Simulation summary

compound, space group, system, functional, remark, atomic volume [Å3/atom], measured
Ni3Pd3Ga2, Pmmm, -, MACE-MPA-0 (machine-learned potential), -, 13.3, -
MgAu2SnS4, I-42m, -, PET-OMAD-S (machine-learned potential), -, 23.0, -
Fe7Pt2Co5, P4/mmm, at 6 GPa, SevenNet-0 (machine-learned potential), -, 11.1, -
C2H6Br2SSe, P2_1/c, at 0.5 GPa, r2SCAN+D3(BJ), -, 14.4, "C2H6Br2SSe (P21/c) at ambient pressure: volume = 14.88 Å³/atom (100 K, diffraction)"
FeRh2Ag, P4/mmm, -, DFT (PBEsol), not the ground state, 13.6, -
Ta3WB3, R3m, +2.25% uniaxial strain along [0001], MACE-MPA-0 (machine-learned potential), -, 12.9, -
NpF3, P6_3/mmc, -, DFT (PBEsol), -, 13.0, -
V3Re2Al, P4/mmm, -, DFT (PBEsol), -, 13.7, -
Mg2Sn2Se3Te, Amm2, -, r2SCAN+rVV10, -, 26.4, -
RuIn3, P4_2/mnm, -, hybrid DFT (HSE06), -, 22.3, -
BaGa4O7, Pmn21, +0.5% biaxial strain in the (001) plane, SevenNet-l3i5 (machine-learned potential), -, 15.2, -
Ni12AlP3, P4/mmm, -, hybrid DFT (HSE06), -, 10.4, -
Hf2TaB6, P6/mmm, -, PET-MAD-S 1.6 (machine-learned potential), -, 9.6, -
CaPt2Al, P4/mmm, -, SevenNet-l3i5 (machine-learned potential), -, 17.6, -
TaP, I41md, -, DFT (LDA), -, 15.2, -
TbPtC2, Amm2, -, DFT (r2SCAN), -, 14.1, -
WMo, Fd-3m, -, PET-OMat-S (machine-learned potential), -, 16.0, -
NbMo2Te6, P-6m2, -, rev-vdW-DF2, -, 26.6, -
Yb3Ag2HgGe3, Ima2, -, DFT (PBEsol), -, 20.4, -
Ni3Ge4, R-3m, -, SevenNet-l3i5 (machine-learned potential), -, 14.6, -
ZrMnGe, I4/mmm, +1.5% uniaxial strain along [001], DFT (LDA), doubtful, 15.4, -
NiAs-type IrSn, -, -, BEEF-vdW, -, 20.2, volume = 19.05 Å³/atom (diffraction)
LaY2Co4Sn2, C2/m, -, DFT (PBEsol), -, 19.1, -
Ru3Ni2Al5, P2/m, -, DFT (r2SCAN), -, 12.7, -
WNi3, Pm-3n, -, PET-OMat-S (machine-learned potential), -, 12.1, -
NiAu2, C2/m, -, MACE-MPA-0 (machine-learned potential), -, 15.7, -
La2Ru2CPb2, C2/m, at 2 GPa, DFT (r2SCAN), -, 22.6, -
Cs2Ca2PAs, P4mm, -, DFT (LDA), -, 33.1, -
WAu3, Pmmn, +0.75% uniaxial strain along [010], DFT (r2SCAN), -, 16.9, -
TiNb3Co8, P3m1, -, PET-OMat-S (machine-learned potential), -, 12.6, -
HgGeTe, C2/m, -, DFT (PBEsol), -, 28.8, -
4Hb-TaSe2, -, -2.4% biaxial strain in the (10-10) plane, rev-vdW-DF2, -, 20.9, unstrained TaSe2 (P63/mmc): volume = 21.75 Å³/atom (diffraction)